Computed values

CaTiTaH6 (I4mm), element: H | PET-MAD, harmonic (on a structure that the potential relaxed and DFT didn't) | lowest optical phonon at Γ (negative if imaginary) by a learned potential 149 cm⁻¹ | highest phonon at Γ without the LO shift by a learned potential 1393 cm⁻¹ | lowest phonon among the waves that double the cell (negative if imaginary) by a learned potential 63 cm⁻¹ | most imaginary phonon (negative, or 0 if there is none) by a learned potential 0 cm⁻¹ | top of the phonon spectrum by a learned potential 1393 cm⁻¹ | mean phonon frequency by a learned potential 850 cm⁻¹
CeMg2Si2-type BaPd2As2, element: Pd | a learned potential, harmonic, on a structure that the potential relaxed and DFT didn't | lowest optical phonon at Γ (negative if imaginary) by a learned potential 85 cm⁻¹ | highest phonon at Γ without the LO shift by a learned potential 227 cm⁻¹ | lowest phonon among the waves that double the cell (negative if imaginary) by a learned potential 38 cm⁻¹ | most imaginary phonon (negative, or 0 if there is none) by a learned potential 0 cm⁻¹ | top of the phonon spectrum by a learned potential 237 cm⁻¹ | mean phonon frequency by a learned potential 123 cm⁻¹
Ta2Be2Ge (P4/mbm), element: Ge | a learned potential, harmonic, on a structure that the potential relaxed and DFT didn't | lowest optical phonon at Γ (negative if imaginary) by a learned potential -46 cm⁻¹ | highest phonon at Γ without the LO shift by a learned potential 745 cm⁻¹ | lowest phonon among the waves that double the cell (negative if imaginary) by a learned potential 37 cm⁻¹ | most imaginary phonon (negative, or 0 if there is none) by a learned potential -46 cm⁻¹ | top of the phonon spectrum by a learned potential 745 cm⁻¹
KNaSn2O3 (Cm) | PET-MAD, harmonic (on a structure that the potential relaxed and DFT didn't) | lowest optical phonon at Γ (negative if imaginary) by a learned potential 72 cm⁻¹ | highest phonon at Γ without the LO shift by a learned potential 656 cm⁻¹ | lowest phonon among the waves that double the cell (negative if imaginary) by a learned potential 37 cm⁻¹ | most imaginary phonon (negative, or 0 if there is none) by a learned potential 0 cm⁻¹ | top of the phonon spectrum by a learned potential 681 cm⁻¹ | mean phonon frequency by a learned potential 238 cm⁻¹
CaGdOsH6 (F-43m), element: H | a learned potential, harmonic, on a structure that the potential relaxed and DFT didn't | lowest optical phonon at Γ (negative if imaginary) by a learned potential 123 cm⁻¹ | highest phonon at Γ without the LO shift by a learned potential 1836 cm⁻¹ | lowest phonon among the waves that double the cell (negative if imaginary) by a learned potential 73 cm⁻¹ | most imaginary phonon (negative, or 0 if there is none) by a learned potential 0 cm⁻¹ | top of the phonon spectrum by a learned potential 1836 cm⁻¹ | mean phonon frequency by a learned potential 765 cm⁻¹
CsCu2SCl (R-3m), element: Cu | PET-OMAD, harmonic (on a structure that the potential relaxed and DFT didn't) | lowest optical phonon at Γ (negative if imaginary) by a learned potential 32 cm⁻¹ | highest phonon at Γ without the LO shift by a learned potential 430 cm⁻¹ | lowest phonon among the waves that double the cell (negative if imaginary) by a learned potential 6 cm⁻¹ | most imaginary phonon (negative, or 0 if there is none) by a learned potential 0 cm⁻¹ | top of the phonon spectrum by a learned potential 430 cm⁻¹ | mean phonon frequency by a learned potential 145 cm⁻¹
KAgTe (P4/nmm), element: Ag | PET-OMAD, harmonic (on a structure that the potential relaxed and DFT didn't) | lowest optical phonon at Γ (negative if imaginary) by a learned potential 25 cm⁻¹ | highest phonon at Γ without the LO shift by a learned potential 134 cm⁻¹ | lowest phonon among the waves that double the cell (negative if imaginary) by a learned potential 14 cm⁻¹ | most imaginary phonon (negative, or 0 if there is none) by a learned potential 0 cm⁻¹ | top of the phonon spectrum by a learned potential 144 cm⁻¹ | mean phonon frequency by a learned potential 87 cm⁻¹
ZrB12 (Fm-3m), element: Zr | a learned potential, harmonic, on a structure that the potential relaxed and DFT didn't | lowest optical phonon at Γ (negative if imaginary) by a learned potential 179 cm⁻¹ | highest phonon at Γ without the LO shift by a learned potential 1127 cm⁻¹ | lowest phonon among the waves that double the cell (negative if imaginary) by a learned potential 95 cm⁻¹ | most imaginary phonon (negative, or 0 if there is none) by a learned potential 0 cm⁻¹ | top of the phonon spectrum by a learned potential 1127 cm⁻¹ | mean phonon frequency by a learned potential 644 cm⁻¹ [measured: highest zone-centre phonon 1090 cm⁻¹ (single crystal, polarised Raman scattering)]